Within DFT (r2SCAN), Ga2Mg (P6/mmm, #191) is found to have a magnetic moment of 0.00 μB per atom.

Al4SiC4 (P63mc, #186) was studied in r²SCANh, where its formation energy equals -0.20 eV per atom.

Within Meep, on r²SCAN, MgZn2-type Mg2Dy is found to have a wire-grid extinction ratio at 193 nm of 3.6 dB and a wire-grid transmittance at 193 nm of 25 %.

Within DFT (r2SCAN), a (101) slab of SiTeS (C2/m, #12) is found to have an ionization energy of 5.85 eV.

V2ScO6 (Cm, #8) was studied in r²SCAN+U, with HSE06's ε∞, where its static dielectric constant equals 77.7.

zinc-blende aluminium arsenide (F-43m, #216) was studied in phonons at Γ and the response to a field (r²SCAN), where its static permittivity, as AMSET was given it equals 10.2 and its polar phonon's effective energy equals 49 meV.

In experiments on Li2SO4 (P21/c), the highest zone-centre phonon is 1194 cm⁻¹ (Raman). Within hybrid DFT (HSE06), beta-Li2SO4 (P21/c) (remark: without LO-TO splitting) is found to have a highest zone-center phonon of 1229 cm⁻¹.

Os2La5O12 (C2/m, #12) was studied in hybrid DFT (HSE06), where its volume equals 15.0 Å³ per atom.

ZrHf3O8 (I-42m, #121) was studied in DFT (r2SCAN) (remark: without LO-TO splitting), where its highest zone-center phonon equals 718 cm⁻¹.

orthorhombic beryllium silicon nitride (Pna21, #33) was studied in r²SCAN+rVV10, where its magnetic moment equals 0.00 μB per atom.

Within hybrid DFT (HSE06), VSc3O6 (R-3, #148) is found to have a theoretical band gap of 2.92 eV.

Ga6Fe6Zr (Immm, #71) was studied in phonons alone in PBEsol, with the spins held in order, at 300 K, where its phonon-limited mean free path of electrons at 300 K equals 4.6 nm and its phonon-limited resistivity at 300 K equals 41.17 μΩ cm.

Within r²SCAN+rVV10, Ga3K (I-4m2, #119) is found to have a density of 4.40 g/cm³, an energy above competing phases of -10 meV/atom and a cohesive energy of 2.73 eV/atom.

Within r²SCAN+rVV10, Li2CuSb (F-43m) is found to have a lattice thermal conductivity along a at 300 K by the Boltzmann equation in r2SCAN of 4.44 W/(m K), a lattice thermal conductivity along b at 300 K by the Boltzmann equation in r2SCAN of 4.44 W/(m K), a lattice thermal conductivity along c at 300 K by the Boltzmann equation in r2SCAN of 4.44 W/(m K), a free path beyond which half of the heat is carried at 300 K by the Boltzmann equation in r2SCAN of 12.5 nm, a mean lattice thermal conductivity with one isotope of each element at 300 K by the Boltzmann equation in r2SCAN of 4.49 W/(m K) and a share of the heat-carrying phonons' scattering that is by four-phonon collisions at 300 K by the Boltzmann equation in r2SCAN of 25.1 %.

Within RPBE against the same mixture, Mo6NdTe8 (R-3, #148) (compare: mixture) is found to have an energy in RPBE above the mixture of its competing phases of 65 meV per atom.

Ni2Zn3Ge (Fd-3m) was studied in Meep, on r²SCAN, where its wire-grid extinction ratio at 248 nm equals 26.7 dB and its wire-grid transmittance at 248 nm equals 49 %.